Formula	Symmetry	Case	experiment	Functional	Remark	Result
sodium orthosilicate (Na4SiO4)	P1	-	Na4SiO4 (P-1): volume = 12.71 Å³/atom (diffraction), formation enthalpy = -2100 kJ/mol (298 K, Kubaschewski's thermochemical tables)	a learned potential, on a structure that the potential relaxed and DFT didn't	-	volume by a learned potential, on a structure that it relaxed and DFT didn't 15.70 Å³ per atom; formation energy by a learned potential, on a structure that it relaxed and DFT didn't -2.274 eV per atom; energy above rivals by a learned potential, on a structure that it relaxed and DFT didn't 105 meV per atom
IrPTe	P213	-	-	DFT-PBE	-	formation energy -0.50 eV per atom
Pt3Sb	I4/mmm	-	-	DFT-r2SCAN	-	shear modulus 46 GPa
Rh4YLuB4	F222	-	-	DFT-r2SCAN	-	volume 14.1 Å³ per atom
alpha-manganese(II) sulfate	-	-	-	a study of an altermagnet's splitting in HSE06 (with r²SCAN+rVV10's k-mesh correction)	-	mean altermagnetic splitting in HSE06 0.010 eV
Ga3OsTb	Pm-3m	-	-	DFT-PBE	4f moments left out	magnetic moment 0.00 μB per atom
FeMgSiO4	Imma	-	-	DFT-r2SCAN	-	largest atomic moment 3.42 μB; magnetisation 0.00 T; lead of parallel spins over the best other order -13 meV per magnetic atom
EuLiBr3	Pnma	-	-	DFT-r2SCAN	the magnetic order is undecided	largest atomic moment 6.91 μB; magnetisation 0.61 T; lead of parallel spins over the best other order 0.0 meV per magnetic atom
VCdF4	P21/c	start: HSE06	-	spin-polarised G0W0 from HSE06 (with PBE+U's spin-orbit coupling added)	-	band gap by G0W0 from HSE06 with spin-orbit coupling 3.24 eV; splitting of the conduction edge between the spins by G0W0 from HSE06 with spin-orbit coupling 0.08 eV; margin from the conduction edge up to the lowest empty d level by G0W0 from HSE06 with spin-orbit coupling 3.99 eV
Pd3MnTe4	P-3m1	-	-	DFT-r2SCAN	-	volume 22.2 Å³ per atom
RhBi2Te3Cl3	P31m	-	-	DFT-HSE06	-	calculated band gap 1.70 eV
LiNi2Al	I4/mmm	-	-	DFT-r2SCAN	-	magnetic moment 0.00 μB per atom